DFT results

At the HSE06 level, the (100) surface of F4 Ga1 K1 in No. 119 (14.9 Å thick layer) shows a VBM depth below vacuum of 10.25 eV.
According to r2SCAN, the (110) surface of Nb in Im-3m (9.4 Å film) has a D(E) averaged from about 0.2 eV below to about 0.2 eV above EF of 1.292 states/eV per atom.
At the PET-OMat-S (machine-learned potential) level, a neutral P vacancy (next to 3 Al and 1 Ga) in InGa2AlP4 in R3m (32-atom cell, from the pure elements) shows a defect formation energy of 3.67 eV.
At the LDA level, a neutral Al-site vacancy (V_Al) in Al1 B3 N4 in No. 6 (supercell size: 32 atoms) (remark: doubtful: the moment doesn't fit the electron count, so bands are partly filled on this k-mesh) shows a net μ_spin per cell of 0.693 μB and a largest single-site spin moment (m_max) of 0.111 μB.
According to revPBE, the (001) surface of face-centered cubic Li (6.5 Å thick layer) has a theoretical energy gap of 0.00 eV. In experiments on bulk Li (phase not stated), the band gap is 0 eV (a metal, no gap).
At the r2SCAN+D3(BJ) level, Cd1 H4 O4 Zn1 in No. 10 shows a lattice constant a of 4.537 angstrom, a lattice parameter b of 3.325 angstrom, a cell parameter along the c axis of 5.839 angstrom, a calculated density of 4.634 g/cm3, a mean NN distance of 1.212 angstrom and a cell angle beta (conventional cell) of 90.03 degrees.
According to MACE-MPA-0 (machine-learned potential), Al1 C1 In1 O1 in No. 156 has a lowest zone-center optical phonon frequency (negative if imaginary) of -48.09 1/cm.
According to r2SCAN+D3(BJ), NbW3Se3S5 in Pm has a theoretical energy gap of 0.00 eV.
At the PBE level, Cd1 Hg1 Te3 Zn1 in No. 8 shows a ΔEf of -0.34 eV atom⁻¹.
According to r2SCAN, a 2D form of 2H-MoTe2 in No. 194 (N = 4 layers) has a CBM depth below vacuum of 3.97 eV. Experiment gives MoTe2 (P63/mmc) an electron affinity of 4.14 eV (film, 5.6 nm, UPS valence edge combined with the Tauc gap).
According to LDA, WSiC2 in P63mc has a bulk modulus K of 244 GPa.
According to vdW-DF-cx, OsRuFe6C8 in R3 (remark: doubtful: it includes the strain energy of another functional's geometry) has an E_mix (ref. RuFe3C4 and OsFe3C4, both R3) of -0.295 meV per atom.